γ-nickel orthosilicate, palladium at the nickel position, 1/8 substitution / r²SCAN (remark: doubtful) / computed largest eigenvalue gap in the neighborhood of the Fermi level: 0.977 eV / computed HOMO-LUMO gap: 0.977 eV
NaAgIn$_{2}$Te$_{4}$ (space group No. 82), neutral silver-on-indium antisite defect (site 2 of 2), 32-atom supercell / HSE06 / computed largest eigenvalue gap in the neighborhood of the Fermi level: 1.285 eV / computed HOMO-LUMO gap: 0.000 eV
chromium antimony triselenide (space group No. 62) / revPBE0 / computed largest eigenvalue gap in the neighborhood of the Fermi level: 1.958 eV / computed HOMO-LUMO gap: 1.958 eV / maximum atom-resolved spin moment: 3.159 μ_B; vs experiment: band gap 0.7 eV (polycrystal, resistivity against temperature)
ε-indium monoselenide, manganese at the indium position (site 1 of 2), 1/16 substitution / GAM / computed largest eigenvalue gap in the neighborhood of the Fermi level: 0.242 eV / computed HOMO-LUMO gap: 0.000 eV; vs experiment: undoped InSe (P-6m2): band gap 1.31 eV (4 K, near-band-edge photoluminescence peak)
Pb$_{3}$CdS$_{2}$Te$_{2}$ (space group No. 6), indium at the lead position (site 3 of 3), 8.33% In substitution / HSE06 / computed largest eigenvalue gap in the neighborhood of the Fermi level: 0.557 eV / computed HOMO-LUMO gap: 0.000 eV
HfCrFeAl (space group F-43m), neutral B interstitial, 32-atom cell / HSE06 (remark: doubtful) / computed largest eigenvalue gap in the neighborhood of the Fermi level: 0.425 eV / computed HOMO-LUMO gap: 0.425 eV / net spin magnetic moment per cell: 21 μ_B / maximum atom-resolved spin moment: 3.629 μ_B
Cs$_{2}$GeSe$_{3}$ (space group No. 12) / DD-RSH-CAM / computed largest eigenvalue gap in the neighborhood of the Fermi level: 3.835 eV / computed HOMO-LUMO gap: 3.835 eV
AgCr$_{4}$AlS$_{8}$ (space group No. 216) / r2SCAN+rVV10 (remark: not the ground state) / computed largest eigenvalue gap in the neighborhood of the Fermi level: 1.125 eV / computed HOMO-LUMO gap: 1.125 eV
KClF$_{6}$ (space group No. 148), bromine at the chlorine position, 1/4 substitution / vdW-DF3-opt2 / computed largest eigenvalue gap in the neighborhood of the Fermi level: 3.249 eV / computed HOMO-LUMO gap: 3.249 eV
ordered Mg$_{0.5}$Zn$_{0.5}$S$_{0.75}$Se$_{0.25}$ (space group No. 160), indium at the zinc position (next to 4 S), 1/8 substitution / HISS (remark: doubtful) / computed largest eigenvalue gap in the neighborhood of the Fermi level: 2.345 eV / net spin magnetic moment per cell: 0.500 μ_B / maximum atom-resolved spin moment: 0.124 μ_B
Cs$_{2}$NbOCl$_{5}$ (space group No. 107), selenium at the chlorine position (site 1 of 2), 1/20 substitution / M05 / computed largest eigenvalue gap in the neighborhood of the Fermi level: 2.544 eV / computed HOMO-LUMO gap: 2.544 eV / net spin magnetic moment per cell: 1 μ_B / maximum atom-resolved spin moment: 0.533 μ_B
PbZnS2 (space group P3m1), P substituting for S (site 4 of 4), 1 in 16 / HSE06+D3(BJ) / computed largest eigenvalue gap in the neighborhood of the Fermi level: 0.812 eV / computed HOMO-LUMO gap: 0.000 eV
CsAuCdTe$_{2}$ (space group No. 12), bismuth at the tellurium position, 1/12 substitution / PBEsol (remark: doubtful: the cells may differ in a second way, such as a distortion that only some of them made, so their differences needn't come from the stated change) / computed largest eigenvalue gap in the neighborhood of the Fermi level: 0.841 eV
Ba$_{3}$W$_{2}$O$_{9}$ (space group No. 167), aluminum at the tungsten position, 1/4 substitution / r2SCANh / computed largest eigenvalue gap in the neighborhood of the Fermi level: 2.402 eV / computed HOMO-LUMO gap: 2.166 eV / net spin magnetic moment per cell: 3 μ_B / maximum atom-resolved spin moment: 0.707 μ_B
HfSn$_{3}$S$_{6}$Se$_{2}$ (space group No. 6), neutral vacancy on the sulfur sublattice (site 5 of 6), 24-atom supercell / HISS / computed largest eigenvalue gap in the neighborhood of the Fermi level: 1.327 eV / computed HOMO-LUMO gap: 1.327 eV
HgMnO3 (space group R-3), neutral Hg-on-Mn antisite, 40-atom cell / PBEsol / computed largest eigenvalue gap in the neighborhood of the Fermi level: 0.473 eV / computed HOMO-LUMO gap: 0.000 eV
hexagonal perovskite Ba$_{5}$Nb$_{4}$O$_{15}$ / HSE06 / computed largest eigenvalue gap in the neighborhood of the Fermi level: 4.257 eV / computed HOMO-LUMO gap: 4.257 eV; vs experiment: band gap 3.59 eV (powder, UV-vis diffuse reflectance)
In7P3As4 (space group R3m), neutral P vacancy (site 1 of 3), 42-atom cell / HSE06 / computed largest eigenvalue gap in the neighborhood of the Fermi level: 0.348 eV / computed HOMO-LUMO gap: 0.000 eV
delafossite YCuO$_{2}$ (space group No. 166), bismuth at the copper position, 1/13 substitution / HSE06+SOC (remark: doubtful: a hybrid seldom loses a moment, so this one has probably kept a false state from its start) / computed largest eigenvalue gap in the neighborhood of the Fermi level: 1.630 eV / computed HOMO-LUMO gap: 1.279 eV / net spin magnetic moment per cell: 0.000 μ_B / maximum atom-resolved spin moment: 0.000 μ_B; vs experiment: undoped YCuO2 (phase not stated): optical gap 3.5 eV
Ga$_{2}$AlP$_{2}$As (space group No. 25) / r2SCAN+D3(BJ)-ATM+SOC / computed largest eigenvalue gap in the neighborhood of the Fermi level: 1.575 eV / computed HOMO-LUMO gap: 1.575 eV
MgPb$_{2}$SnTe$_{4}$ (space group No. 10), gold at the lead position (site 1 of 2), 1/8 substitution / r²SCAN / computed largest eigenvalue gap in the neighborhood of the Fermi level: 0.259 eV / computed HOMO-LUMO gap: 0.000 eV
BSi$_{2}$P (space group No. 122), antimony at the phosphorus position, 1/16 substitution / TPSSh / computed largest eigenvalue gap in the neighborhood of the Fermi level: 0.775 eV / computed HOMO-LUMO gap: 0.775 eV
calcium iodide (space group No. 166), neutral vacancy on the calcium sublattice, 36-atom supercell / rVV10 (remark: doubtful: the moment doesn't fit the electron count, so bands are partly filled on this k-mesh) / computed largest eigenvalue gap in the neighborhood of the Fermi level: 3.131 eV / computed HOMO-LUMO gap: 0.000 eV; vs experiment: undoped CaI2 (P-3m1): band gap 6.0 eV
potassium tetrafluorobromate (space group No. 140) / SCAN0 / computed largest eigenvalue gap in the neighborhood of the Fermi level: 6.100 eV / computed HOMO-LUMO gap: 6.100 eV
BaAg$_{2}$F$_{8}$ (space group No. 97) / HSE06 / computed largest eigenvalue gap in the neighborhood of the Fermi level: 3.995 eV / computed HOMO-LUMO gap: 3.995 eV
AgAsO$_{3}$ (space group No. 148), copper at the silver position, 1/8 substitution / OFR2 / computed largest eigenvalue gap in the neighborhood of the Fermi level: 0.420 eV / computed HOMO-LUMO gap: 0.000 eV
beta′-molybdenum trioxide / HSE06 (remark: doubtful) / computed largest eigenvalue gap in the neighborhood of the Fermi level: 2.708 eV / computed HOMO-LUMO gap: 2.708 eV; vs experiment: MoO3 (orthorhombic alpha-MoO3, Pnma): band gap 3.2 eV
AgNCO (space group No. 63), copper at the silver position, 12.5% Cu substitution / CAM-B3LYP / computed largest eigenvalue gap in the neighborhood of the Fermi level: 6.403 eV / computed HOMO-LUMO gap: 6.403 eV; vs experiment: undoped AgNCO (Cmcm): optical gap 4.0 eV (optical)
Li$_{4}$RuH$_{6}$ (space group No. 167), neutral vacancy on the lithium sublattice (6-fold site), 44-atom supercell / r²SCAN / computed largest eigenvalue gap in the neighborhood of the Fermi level: 1.911 eV / computed HOMO-LUMO gap: 0.384 eV
double perovskite Sr$_{2}$InSbO$_{6}$ / LDA / computed largest eigenvalue gap in the neighborhood of the Fermi level: 1.945 eV / computed HOMO-LUMO gap: 1.945 eV; vs experiment: optical gap 4.0 eV (roughly, leaving aside a weak absorption at lower energies, at room temperature, by diffuse reflectance, on a powder)
ordered In$_{0.2}$Ga$_{0.8}$P (space group No. 160) / HSE06 / computed largest eigenvalue gap in the neighborhood of the Fermi level: 2.011 eV / computed HOMO-LUMO gap: 2.011 eV
M-yttrium tantalate (space group No. 15), arsenic at the oxygen position (3-fold site), 1/16 substitution / PBEsol (remark: doubtful) / computed largest eigenvalue gap in the neighborhood of the Fermi level: 0.953 eV; vs experiment: undoped YTaO4 (C2/c): optical gap 5.0 eV (single crystal, absorption edge from Tauc plots of polarized transmittance)